DFT results

dithallium tritelluride (Cc, No. 9) | LDA | ΔHf -0.09 eV atom⁻¹ [measured: Tl2Te3 (C2/c): formation enthalpy = -90.2 kJ/mol (at 298 K, by electromotive force measurements)]
CuBa2TeO6 (C2/m, No. 12) | revTPSS | ΔHf -1.85 eV atom⁻¹
CsDyZnTe3 (Cmcm) | vdW-DF2 | ΔHf -1.15 eV atom⁻¹
BiMg2VO6 (Pnma) | revPBE | ΔHf -2.16 eV atom⁻¹
potassium hexaboride (Pm-3m, No. 221) | r2SCANh | ΔHf -0.06 eV atom⁻¹
wurtzite-derived Zn2PN3 | revPBE+D3 | ΔHf -0.40 eV atom⁻¹
Cd4P2I3 (Pbca, No. 61) | PBEsol | ΔHf -0.32 eV atom⁻¹
uranium tetraboride (P4/mbm, No. 127) | r2SCAN+rVV10, corrected for spin-orbit coupling | ΔHf -0.56 eV atom⁻¹ [measured: formation enthalpy = -245.7 kJ/mol (298 K)]